Simulation summary

r²SCAN+rVV10 run on monoclinic ordered K1.5Li0.5NpS3 [C2/m] finished: maximum spin moment within an atomic sphere = 2.93 μB
r²SCAN+rVV10 run on rhombohedral UOBr [R-3m] finished: maximum spin moment within an atomic sphere = 2.15 μB
r²SCAN+rVV10 run on monoclinic Tl2UGeSe4 [P2/m] finished: maximum spin moment within an atomic sphere = 2.00 μB
r²SCAN run on ScCoRu [Imma] finished: maximum spin moment within an atomic sphere = 1.58 μB, average spin splitting in the highest 1 eV of occupied states = 0.246 eV, average spin splitting in the lowest 1 eV of unoccupied states = 0.16 eV, maximum spin polarisation of the current = 82 %, relative energy of the lowest-lying non-altermagnetic spin structure (lowest altermagnet taken as zero) = 3.6 meV per magnetic atom
r²SCAN run on MoMnFeAl [P4mm] finished: maximum spin moment within an atomic sphere = 3.32 μB
r²SCAN+U run on rhombohedral NiTe6O13 [R-3] finished: maximum spin moment within an atomic sphere = 1.72 μB
r²SCAN run on tetragonal Y4ZnAl [P4/mmm] finished: maximum spin moment within an atomic sphere = 0.15 μB
r²SCAN+rVV10 run on triclinic C16H24Mn3N22O10 [P-1] finished: maximum spin moment within an atomic sphere = 4.12 μB
r²SCAN run on cubic MnRh2Zn [Fm-3m] finished: maximum spin moment within an atomic sphere = 3.74 μB
r²SCAN+rVV10 run on triclinic Ba2GdAlSe5 [P-1] finished: maximum spin moment within an atomic sphere = 6.98 μB
r²SCAN+rVV10 run on monoclinic MnIrTe4 [P2/m] finished: maximum spin moment within an atomic sphere = 3.68 μB
r²SCAN+U run on Cs3Cd2PuCl9 [P-3m1] finished: maximum spin moment within an atomic sphere = 5.18 μB
r²SCAN+rVV10 run on Na3Sr2US6 [C2/m] finished: maximum spin moment within an atomic sphere = 1.20 μB
r²SCAN run on cubic EuB6 [Pm-3m] finished: maximum spin moment within an atomic sphere = 6.73 μB
r²SCAN+U run on tetragonal Li3NpO4 [I4/mmm] finished: maximum spin moment within an atomic sphere = 1.71 μB
r²SCAN+U run on monoclinic Sr2Co2O5 [C2] finished: maximum spin moment within an atomic sphere = 2.69 μB, average spin splitting in the highest 1 eV of occupied states = 0.070 eV, average spin splitting in the lowest 1 eV of unoccupied states = 0.084 eV, relative energy of the lowest-lying non-altermagnetic spin structure (lowest altermagnet taken as zero) = 7.1 meV per magnetic atom; vs lab value: SrCoO2.5 (Ima2): ordered moment 3.12 μB (for Co, give or take 0.13, the larger of two, on the octahedral site, at 10 K, by neutron diffraction, on a powder)
r²SCAN run on orthorhombic ScTi [Pmmn] finished: maximum spin moment within an atomic sphere = 0.85 μB
r²SCAN+U run on BaCaMnF7 [P21/c] finished: maximum spin moment within an atomic sphere = 3.26 μB, relative energy of the lowest-lying non-altermagnetic spin structure (lowest altermagnet taken as zero) = 0.0 meV per magnetic atom
r²SCAN+rVV10 run on orthorhombic SrGdAgSe2S [Cmcm] finished: maximum spin moment within an atomic sphere = 6.98 μB, relative energy of the lowest-lying non-altermagnetic spin structure (lowest altermagnet taken as zero) = -0.6 meV per magnetic atom
r²SCAN run on CeMg2Si2 [P4/mmm] finished: maximum spin moment within an atomic sphere = 0.99 μB
r²SCAN+U run on orthorhombic FeF2 [Pbca] finished: maximum spin moment within an atomic sphere = 3.47 μB, average spin splitting in the highest 1 eV of occupied states = 0.005 eV, average spin splitting in the lowest 1 eV of unoccupied states = 0.008 eV, relative energy of the lowest-lying non-altermagnetic spin structure (lowest altermagnet taken as zero) = 2.1 meV per magnetic atom; vs lab value: FeF2 (P42/mnm): ordered moment 4.05 μB (for Fe, at a low temperature)
r²SCAN run on orthorhombic Ti2Pd5Au [Pbam] finished: maximum spin moment within an atomic sphere = 0.59 μB, relative energy of the lowest-lying non-altermagnetic spin structure (lowest altermagnet taken as zero) = -26 meV per magnetic atom
r²SCAN run on MnFeAl [P4/nmm] finished: maximum spin moment within an atomic sphere = 3.55 μB
r²SCAN+U run on orthorhombic RbNb3VCl11 [Pnma] finished: maximum spin moment within an atomic sphere = 2.45 μB, relative energy of the lowest-lying non-altermagnetic spin structure (lowest altermagnet taken as zero) = -2.2 meV per magnetic atom
r²SCAN+U run on triclinic Cu3Mn2O8 [P-1] finished: maximum spin moment within an atomic sphere = 1.49 μB
r²SCAN run on tetragonal CeNi2P2 [I4/mmm] finished: maximum spin moment within an atomic sphere = 0.70 μB
r²SCAN+U run on monoclinic NaCo(CO3)(PO4) [P21] finished: maximum spin moment within an atomic sphere = 1.18 μB, relative energy of the lowest-lying non-altermagnetic spin structure (lowest altermagnet taken as zero) = -3.2 meV per magnetic atom
r²SCAN run on orthorhombic NbFeSi2 [Pbam] finished: maximum spin moment within an atomic sphere = 1.41 μB, relative energy of the lowest-lying non-altermagnetic spin structure (lowest altermagnet taken as zero) = -6.5 meV per magnetic atom
r²SCAN+U run on orthorhombic CrPO4 [Pnma] finished: maximum spin moment within an atomic sphere = 2.40 μB, average spin splitting in the highest 1 eV of occupied states = 0.016 eV, average spin splitting in the lowest 1 eV of unoccupied states = 0.039 eV, relative energy of the lowest-lying non-altermagnetic spin structure (lowest altermagnet taken as zero) = 0.5 meV per magnetic atom; vs lab value: CrPO4 (Cmcm): ordered moment 2.55 μB (for Cr, 5 K, powder neutron diffraction)
r²SCAN run on rhombohedral Y3Mg2CrS8 [R-3m] finished: maximum spin moment within an atomic sphere = 2.86 μB
r²SCAN run on Ti4VFe3 [P4/mmm] finished: maximum spin moment within an atomic sphere = 1.85 μB
r²SCAN+U+rVV10 run on monoclinic MoO(OH) [P21/m] finished: maximum spin moment within an atomic sphere = 1.74 μB